At the r2SCAN+D4 level, IrTe₆Br₃ (space group R3̄c) shows a calculated band gap of 1.31 eV.
According to DFT-HSE06, NaSbSeS (space group Cc) has a calculated band gap of 1.83 eV.
At the r2SCAN+U level, CuCo₂O₃ (copper cobalt oxide) (space group P3̄m1) shows a calculated band gap of 0.00 eV.
According to DFT-r2SCAN, MnNi₂TeO₆ (space group R3) has a calculated band gap of 0.90 eV.
According to DFT-HSE06, LaSe2 (space group P21/c) has a calculated band gap of 0.67 eV. When LaSe2 (P21/c) is measured, the band gap is 1.06 eV (film, optical transmission).
According to DFT-HSE06, CaPdCl₄ (calcium palladium chloride) (space group P4̄2₁m) has a calculated band gap of 1.87 eV.
At the DFT-HSE06 level, Na2CuTaSe4 (space group Fddd) shows a calculated band gap of 2.54 eV.
According to DFT-HSE06, GaTeI7 (space group Cm) has a calculated band gap of 1.71 eV.
At the DFT-PBE level, Cu₃VWO₇ (copper vanadium tungsten oxide) (space group R3m) shows a calculated band gap of 1.93 eV.
At the DFT-HSE06 level, PdIn₂Se₄ (palladium indium selenide) (space group C2/m) shows a calculated band gap of 1.17 eV.
At the r2SCAN+rVV10 level, HgSnSe₂ (mercury tin selenide) (space group R3̄m) shows a calculated band gap of 0.12 eV.
At the DFT-HSE06 level, Be3H4ClF (space group P1) shows a calculated band gap of 6.96 eV.
At the DFT-HSE06 level, AuHgTeCl (space group P2₁/m) shows a calculated band gap of 1.17 eV.
At the DFT-HSE06 level, Na₂PtBr₆ (sodium platinum bromide) (space group R3̄) shows a calculated band gap of 2.61 eV.
At the TASK level, TlAuS₂ (thallium gold sulfide) (space group P4/mbm) shows a calculated band gap of 0.26 eV.
According to DFT-HSE06, PdF₂ (palladium fluoride) (space group Pbca) has a calculated band gap of 3.40 eV.
According to HSEsol, Rb₂Se₂ (rubidium selenide) (space group P6̄2m) has a calculated band gap of 1.79 eV.
At the DD-RSH-CAM level, Ca(N3)2 (space group P-1) shows a calculated band gap of 7.09 eV.
At the GW (G₀W₀@r2SCAN) level, KY₅Ag₄O₁₀ (potassium yttrium silver oxide) (space group P3̄m1) shows a calculated band gap of 4.46 eV.
According to DFT-HSE06, SrCu₂S₂ (strontium copper sulfide) (space group C2/m) has a calculated band gap of 1.70 eV.
According to DFT-HSE06, Cs₂H₁₇ (cesium hydride) (space group Pmm2) has a calculated band gap of 3.40 eV.
At the DFT-HSE06 level, CsKMg2F6 (space group Fm-3m) shows a calculated band gap of 8.97 eV.
According to r2SCAN+U, LiCr₂F₆ (lithium chromium fluoride) (space group P321) has a calculated band gap of 1.05 eV.
According to PBE0, Cs₂PbZnF₆ (cesium lead zinc fluoride) (space group P3̄m1) has a calculated band gap of 6.42 eV.
According to DFT-HSE06, Na₂SiO₃ (space group Cmc2₁) (no spin) has a calculated band gap of 5.69 eV.
At the DFT-HSE06 level, alpha-Li₃BN₂ shows a calculated band gap of 4.67 eV.
At the DFT-PBE level, the Ta-Ir-Be compound TaIrBe (space group Pnma) shows a calculated band gap of 0.00 eV.
According to DFT-HSE06, LiGeTaO₅ (space group Cc) has a calculated band gap of 5.00 eV.
According to r2SCAN+rVV10, LuSBr (space group Pmmn) has a calculated band gap of 3.11 eV.
According to HSEsol, TlLaSe2 (space group I41/amd) has a calculated band gap of 1.06 eV.
According to DFT-HSE06, NbTe3Br6 (space group P-1) has a calculated band gap of 0.00 eV.
According to r2SCAN+U, LiMnO₅P (space group P1̄) has a calculated band gap of 1.53 eV.